DFT results

| Compound | Space group | Case | Functional | Remark | Result | experiment |
|---|---|---|---|---|---|---|
| CH3N3O2S | P-1 | +3% uniaxial strain along [001] | rVV10 | - | strain energy 0.221 meV/atom; axial stress under uniaxial loading (tensile positive) 0.191 GPa | - |
| SrO | P6_3/mmc | +2% equibiaxial strain in (11-20) | r²SCAN | - | V/N 17.5 Å^3/atom | unstrained SrO (Fm-3m): volume = 17.18 Å³/atom (diffraction) |
| TaNbSi2P2 | Pm | - | optB86b-vdW | doubtful: it includes the strain energy of another functional's geometry | E_form -0.35 eV/atom | - |
| Ir2NiCuAl6 | Amm2 | P = 5 GPa | r²SCAN | - | power reflection coefficient at 589 nm 41.83 %; real refractive index (589 nm) 2.942; absorption index k at 589 nm 2.166; real refractive index (193 nm) 1.962; absorption index k at 193 nm 2.358 | - |
| Sc3Sn | Pm-3m | - | PET-OMat-S (machine-learned potential) | - | V/N 23.0 Å^3/atom | - |
| Fe2Pd3Ni3 | Pm | +1.5% equibiaxial strain in (001) | PET-OMat-S (machine-learned potential) | - | V/N 13.1 Å^3/atom | - |
| Ga4GeSb2Se | I-42m | - | r²SCAN | - | E_form -0.27 eV/atom | - |
| Hf3NbCN2 | Imm2 | uniaxial strain ε = +0.5% along [001] | r²SCAN | - | DOS near EF (about ±0.2 eV) 0.399 states/eV per atom; strain energy 0.350 meV/atom; axial stress under uniaxial loading (tensile positive) 1.899 GPa | - |
| SrPbO3 | Imma | - | r²SCAN | - | E_form -1.95 eV/atom | SrPbO3 (Pnma): formation enthalpy = -949.4 kJ/mol (powder, 298.15 K, isoperibol solution calorimetry in 6M HCl) |
| BaCaCuZn4Ge3 | P-4m2 | biaxially strained by +3% in the (001) plane, cell otherwise fixed | r²SCAN | - | DOS near EF (about ±0.4 eV) 0.327 states/eV per atom; strain energy 14.35 meV/atom; average in-plane normal stress (+ tensile, − compressive) 3.589 GPa | - |
| C3H3N3S3 | P-1 | at 1 GPa | r2SCAN+D3(BJ) | - | min. optical phonon freq. at Γ (imag. as negative) 24.45 cm⁻¹ | - |
| C20H10N4O2 | P-1 | P = 3 GPa | M08-SO | - | calculated minimum direct band gap 4.033 eV | - |
| IrPt6Ag3 | P3m1 | - | r²SCAN | - | E_form 0.04 eV/atom | - |
| VCr2CoRh4 | I4/mmm | P = 1.5 GPa | SevenNet-0 (machine-learned potential) | - | V/N 13.2 Å^3/atom | - |
| C48H26N20 | P-1 | P = 4.5 GPa | rVV10 | - | lattice parameter a 6.438 Å; cell parameter along the b axis 9.817 Å; c-axis lattice parameter 13.70 Å; D_calc 1.740 g cm⁻³; nearest-neighbor distance averaged over all atoms 1.159 Å; minimum first-shell distance around N 1.027 Å | C48H26N20 (P-1): a = 6.886, b = 10.615, c = 14.45 Å (single crystal, 200 K, single-crystal X-ray diffraction, on the paper's own axes) |
| Zr8OsRu | P-1 | uniaxial strain ε = +1.6% along [001] | PET-OMat-S (machine-learned potential) | - | strain energy 2.161 meV/atom; axial stress under uniaxial loading (tensile positive) 2.026 GPa | - |
| Li2MgY3S6 | C2/m | - | r²SCAN | - | ⟨dNN⟩ (Mg site, 6-fold coordination) 2.645 Å | - |
| MgHg6S7 | R3m | - | PET-OMAD-S (machine-learned potential) | - | V/N 24.9 Å^3/atom | - |
| TaPtSe3Te | Cm | - | rev-vdW-DF2 | - | V/N 23.4 Å^3/atom | - |
| Ca2VInAl2S8 | P-42m | - | HSE06 | - | bulk elastic modulus 39 GPa | - |
| C3H3IO2 | Cmce | P = 2 GPa | r2SCAN+D3(BJ) | - | calculated band-gap energy 2.53 eV | - |
| AuSn | Immm | - | vdW-DF2 | - | DOS near EF (about ±0.4 eV) 0.467 states/eV per atom | - |
| Ta2MoCo8Ni | P3m1 | - | SOGGA | doubtful: it includes the strain energy of another functional's geometry | E_form -0.07 eV/atom | - |
| Cu2In3Bi2 | C2/m | - | HSE12 | - | V/N 23.4 Å^3/atom | - |
| NbSn2S6 | R-3 | - | r2SCAN+rVV10 | - | E_form -0.75 eV/atom | - |
| Mg2Hg2SSe3 | P3m1 | - | PET-MAD-S 1.6 (machine-learned potential) | - | c44 14.42 GPa; Poisson's ratio (Hill) 0.348; polycrystalline longitudinal sound velocity 3.573 km s⁻¹; shear sound speed (polycrystalline) 1.724 km s⁻¹; Debye temperature (elastic) 192.0 K | - |
| USn3 | P4/mmm | +3% equibiaxial strain in (110) | PBEsol | doubtful: the result may have an error that comes from the set-up or the analysis | maximum site-projected spin moment 1.968 μ_B | - |
| YHf2Al4 | I4/mmm | - | MACE-MPA-0 (machine-learned potential) | - | V/N 19.8 Å^3/atom | - |
| Tl2CdTiS4 | I-42m | - | r²SCAN | - | CBM effective mass 0.34 m_0 | - |
| Cd2ZnSe2Te | P3m1 | - | PBEsol | - | E_form -0.51 eV/atom | - |
| Ru2Co8In5Ga | I4/mmm | - | PBEsol | - | E_form 0.13 eV/atom | - |
| Sr2TiIrO6 | C2/m | lattice parameters set to Sr2HfIrO6 values | BEEF-vdW | - | calculated band-gap energy 0.00 eV | - |